| Formula | Space group | Case | Theory | Remark | Ionization potential [eV] | expt. |
|---|---|---|---|---|---|---|
| Mg4ZnO5 | C2/m | (100) surface, 8.6 Å film | DFT (LDA) | - | 4.77 | - |
| rutile TiO2(1 1 0) surface | P42/mnm | thickness t = 6.5 Å | PW91 | - | 7.51 | ionisation energy 8 eV ((110) face) |
| α-GeTe(11-20) surface | R3m | thickness t = 8.4 Å | hybrid DFT (HSE06) | - | 5.07 | - |
| CdIn4As4S(11-20) surface | R3m | thickness t = 4.3 Å | PBE+D3(BJ) | - | 5.19 | - |
| Ga3Te2Se | Cm | 2D slab, 2L | DFT (LDA) | doubtful | 5.25 | - |
| CdAs | Pbca | (001) surface, 4.1 Å film | DFT (PBE) | - | 4.56 | - |
| Sn2GeSe6 | C2/m | sheet, 2 layers | rev-vdW-DF2 | - | 5.97 | - |
| GeSiN2O(0 1 0) surface | Cm | thickness t = 9.0 Å | DFT (PBEsol) | - | 6.61 | - |
| PtPdS4 | P2/m | 2D slab, 1 ML | PBE+D3(BJ) | - | 6.33 | - |
| In5GaP6 | P31m | (10-10) surface, 6.2 Å film | PW91 | - | 5.47 | - |
| HfSn2S6 | - | 2D slab | DFT (r2SCAN) | - | 7.22 | - |
| K4OI2(1 0 0) surface | I4/mmm | thickness t = 13.4 Å | DFT (PBE) | - | 2.89 | - |